Formula & Space group & System & Functional & V/N [Å³ per atom] & measured \\
\hline
InLa₂Zn & Pmm2 & - & r²SCAN & 28 & - \\
CN₂Ta₂V & Cm & - & PET-MAD-S 1.6 (machine-learned potential) & 10 & - \\
YPd3Au2 & Cmmm & - & MS-PBEl & 18 & - \\
B₄Cr & Immm & under uniaxial strain of -0.8% in the [100] direction & HSE06 & 7 & unstrained B4Cr (Immm): volume 7.45 Å³/atom (diffraction) \\
ZrNi2Cd3 & P6/mmm & - & r2SCAN+rVV10 & 17 & - \\
O₅Sn₂Zn₃ & R3m & - & SevenNet-0 (machine-learned potential) & 15 & - \\
C₅V₂W₃ & Amm2 & - & PBEsol & 10 & - \\
BaGe₂IrRu & F222 & - & PBEsol & 20 & - \\